DFT results

DFT (r2SCAN) predicts that Sc6FeRh5 [Immm] has a magnetic moment of 0.00 μB/atom.

DFT (r2SCAN) gives MgTi2S4 [C2] a magnetic moment of 0.00 μB/atom.

DFT (r2SCAN) gives Cs2K2OsO4 [C2/m] a magnetic moment of 0.00 μB/atom.

r2SCAN+U gives La2CoRuO6 [P21/c] a magnetic moment of 0.00 μB/atom.

DFT (r2SCAN) predicts that KYb2F7 [Cmmm] has a magnetic moment of 0.20 μB/atom.

DFT (r2SCAN) gives Sr3CaAu [Cm] a magnetic moment of 0.04 μB/atom.

DFT (r2SCAN) predicts that Ca5PuS6 [C2/m] has a magnetic moment of 0.48 μB/atom.

DFT (r2SCAN) predicts that TaFe5Al4 [P4/mmm] has a magnetic moment of 0.00 μB/atom.

DFT (r2SCAN) gives NaCrNpO6 [C2/c] a magnetic moment of 0.22 μB/atom.

DFT (r2SCAN) gives V2FeCo2 [Cmc21] a magnetic moment of 0.00 μB/atom.

r2SCAN+rVV10 gives BiUTe [P4/nmm] a magnetic moment of 0.97 μB/atom. Experimentally, BiUTe (P4/nmm) has a saturation moment per atom of 0.7333 μB (single crystal, along c, 2 K, VSM magnetisation against field).

DFT (r2SCAN) gives Ca5V3O13 [P63/m] a magnetic moment of 0.00 μB/atom.

r2SCAN+rVV10 gives K2ScUSe4 [P2/m] a magnetic moment of 0.00 μB/atom.

DFT (r2SCAN) gives HfTi4Ta [C2/m] a magnetic moment of 0.00 μB/atom.

DFT (r2SCAN) predicts that Cu2Sc2O5 [Pna21] has a magnetic moment of 0.00 μB/atom.

DFT (r2SCAN) predicts that Sc6AgGa3 [P21/m] has a magnetic moment of 0.14 μB/atom.

DFT (r2SCAN) gives Fe2AuAl [P4mm] a magnetic moment of 1.31 μB/atom.

DFT (r2SCAN) predicts that Ti6Rh5Pt [Immm] has a magnetic moment of 0.00 μB/atom.

r2SCAN+U predicts that MgFeVMo3O14 [P21] has a magnetic moment of 0.00 μB/atom.

DFT (r2SCAN) gives MnPd8Zn2 [Immm] a magnetic moment of 0.44 μB/atom.

DFT (r2SCAN) predicts that TiV2Ni [P4mm] has a magnetic moment of 0.00 μB/atom.

DFT (r2SCAN) predicts that MgPd14Pt [P4/mmm] has a magnetic moment of 0.30 μB/atom.

DFT (r2SCAN) gives Fe3Ni2Ir4 [C2/m] a magnetic moment of 0.00 μB/atom.

r2SCAN+U gives CsRb2UO4 [C2/m] a magnetic moment of 0.00 μB/atom.

DFT (r2SCAN) predicts that Ta2Nb3O12 [Pbcn] has a magnetic moment of 0.04 μB/atom.

DFT (r2SCAN) gives WFe4Al [F-43m] a magnetic moment of 1.41 μB/atom.

DFT (r2SCAN) gives CaMgIr4 [F-43m] a magnetic moment of 0.15 μB/atom.

r2SCAN+rVV10 predicts that KLiReBr6 [P-31c] has a magnetic moment of 0.00 μB/atom.

DFT (r2SCAN) predicts that SrLaGe [Pnma] has a magnetic moment of 0.33 μB/atom.

DFT (r2SCAN) predicts that NbFeNi4 [F-43m] has a magnetic moment of 0.58 μB/atom.

r2SCAN+U+rVV10 predicts that Mn(OH)Br [P63mc] has a magnetic moment of 0.00 μB/atom.

r2SCAN+U gives Sr3Co3O8 [Cm] a magnetic moment of 0.21 μB/atom.